[DFT (r2SCAN)] Mg4TiN4 (Cmcm, orthorhombic): formation enthalpy = -1.08 eV per atom
[DFT (r2SCAN)] Zr3SiN2 (P63/mmc), (10-10) surface: surface energy per unit area = 1.61 J m⁻²
[DFT (r2SCAN)] K2EuWO4(PO4) (Ibca, orthorhombic): V/N = 16.4 Å³/atom; vs measured: volume 16.31 Å³/atom (293 K, diffraction)
[DFT (r2SCAN)] Zr5Rh2In4 (010) (Pbam, orthorhombic): surface energy per unit area = 1.66 J m⁻²